DFT results

| Compound | Symmetry | System | Functional | Remark | Result | experimental value |
|---|---|---|---|---|---|---|
| NiRh4 | R-3m, No. 166 | - | rMS-RPBEl | doubtful: it includes the strain energy of another functional's geometry | enthalpy of formation 0.03 eV atom⁻¹ | - |
| Ga3Zn4CuY2 | P-4m2, No. 115 | - | PET-OMat-S (machine-learned potential) | - | enthalpy of formation -0.40 eV atom⁻¹ | - |
| ZnRh2Np2 | P4/mbm, No. 127 | - | PBEsol+SOC | - | net magnetization 1.16 μ_B/atom | - |
| VTi3C2P2 | P-3m1, No. 164 | - | r2SCAN+D3(BJ) | - | D(E) averaged from about 0.4 eV below to about 0.4 eV above EF 0.421 states/eV per atom | - |
| MgTi2O4 | Fd-3m | +2.4% uniaxial strain along [111] | BEEF-vdW | - | computed VBM–CBM gap 0.00 eV | - |
| TiZr2HfS8 | C222, No. 21 | - | HSEsol | - | computed VBM–CBM gap 0.57 eV | - |
| C10H16N2O3Se4 | C2/c, No. 15 | - | PBEsol+D3 | - | computed VBM–CBM gap 2.45 eV | - |
| Pt7Ge3Si | P-6m2 | - | BLYP | - | D(E) averaged from about 0.4 eV below to about 0.4 eV above EF 0.373 states/eV per atom | - |
| V2TiC2 | R-3m, No. 166 | - | r2SCAN | - | mass per unit volume 5.445 g cm⁻³; average nearest-neighbor distance 2.039 Å; lattice parameter a 2.960 Å; unit-cell edge length c 20.95 Å; average Ti-site bond length (6 nearest neighbors) 2.162 Å | - |
| D022 Al3Nb | - | - | HSE06 | - | D(E) averaged from about 0.2 eV below to about 0.2 eV above EF 0.072 states/eV per atom | - |
| Sn3Ag2Sr | P6/mmm, No. 191 | - | PET-OMat-S (machine-learned potential) | - | elastic constant C44 9.23 GPa; ν (Hill average) 0.359; polycrystalline longitudinal sound velocity 3.147 km s⁻¹; polycrystalline shear wave velocity 1.475 km s⁻¹; elastic-constant Debye temperature TD 164.4 K | - |
| Mn2Cd2SSe3 | P1, No. 1 | -1.2% uniaxial deformation along [001] | CAM-B3LYP | - | maximum spin magnetic moment on a single atom 4.477 Bohr magnetons | - |
| Ru2FeNb3Ti6 | Cmmm, No. 65 | - | LDA | - | D(E) averaged from about 0.4 eV below to about 0.4 eV above EF 0.892 states/eV per atom | - |
| MoVHf2N2 | Amm2, No. 38 | - | HSE06 | - | D(E) averaged from about 0.2 eV below to about 0.2 eV above EF 0.436 states/eV per atom | - |
| SnTi4SiC2 | P-6m2, No. 187 | +0.5% uniaxial deformation along [11-20] | HSE06 | - | computed VBM–CBM gap 0.00 eV | - |
| Al2GaMg2 | P2/m, No. 10 | - | r2SCAN | doubtful: it includes the strain energy of another functional's geometry | enthalpy of formation -0.01 eV atom⁻¹ | - |
| Sr4Zr3O10 | I4/mmm | +2% uniaxial strain along [100] | SCAN | - | hole effective mass (harmonic mean over directions) 1.457 mₑ | - |
| Ti2HfSi3 | P-1, No. 2 | - | PBEsol | - | lowest Γ-point phonon frequency excluding acoustic modes (imaginary reported as negative) 117.7 cm^-1 | - |
| Bi3Te2S2 | C2/m, No. 12 | - | PET-MAD-S 1.6 (machine-learned potential) | doubtful: it relaxed to a cell whose proportions differ from the given one's by over 8% | volume 33.6 A^3/atom | - |
| Sc2Ge3 | Immm, No. 71 | - | r2SCAN | - | D(E) averaged from about 0.2 eV below to about 0.2 eV above EF 0.417 states/eV per atom | - |
| ordered Mg0.875Zn0.125O | R-3m, No. 166 | - | PBEsol | - | conduction-band effective mass 0.45 mₑ | - |
| WSe3 | P4/mbm | - | HSE06@PBE | - | computed VBM–CBM gap 1.00 eV | - |
| Rb2GeBr3Cl2I | Cm, No. 8 | Cm configuration, 50% heteroatomic pairs | PBEsol | - | mass per unit volume 3.943 g cm⁻³; average nearest-neighbor distance 2.709 Å; lattice parameter a 10.46 Å; unit-cell parameter b 10.57 Å; unit-cell edge length c 10.38 Å; ∠(a, c) of the conventional cell 91.00 degrees | - |
| Hg4SSeTe2 | I-4, No. 82 | biaxial ε∥ = +0.8%, (100) plane | N12 | - | energy relative to the unstrained structure 0.445 meV per atom; mean in-plane stress (negative in compression) 0.309 GPa | - |
| Sr2MgH6 | P-3m1 | - | mBEEF | - | enthalpy of formation -0.49 eV atom⁻¹ | - |
| wurtzite MgTe | P6_3mc, No. 186 | applied [1-100]–[11-20] shear of +3.6% | TASK | doubtful | conduction-band effective mass 0.39 mₑ | - |
| H2Mg2O3 | P-3m1, No. 164 | - | BEEF-vdW | - | elastic constant C33 38.42 GPa; elastic constant C44 11.64 GPa; ν (Hill average) 0.227 | - |
| B2SbAs | P-4m2 | - | LDA | - | volume 15.4 A^3/atom | - |
| Cd4GeTe5 | R-3m, No. 166 | - | HSE06 | - | D(E) averaged from about 0.2 eV below to about 0.2 eV above EF 0.161 states/eV per atom | - |
| PdRhLa2B2N2 | C222, No. 21 | - | PBEsol | doubtful: it relaxed to a cell whose proportions differ from the given one's by over 8% | enthalpy of formation -1.14 eV atom⁻¹ | - |
| IrSbTe | P2_13, No. 198 | - | r2SCANh | - | computed VBM–CBM gap 1.43 eV | - |
| theta-Al2O3 | - | applied [100]–[010] shear of +1.12% | HSE06 | - | computed direct gap Eg,dir 6.890 eV; hole effective mass (harmonic mean over directions) 4.196 mₑ; energy relative to the unstrained structure 0.463 meV per atom; shear stress 1.482 GPa | unstrained Al2O3 (R-3c): band gap = 9.0 eV |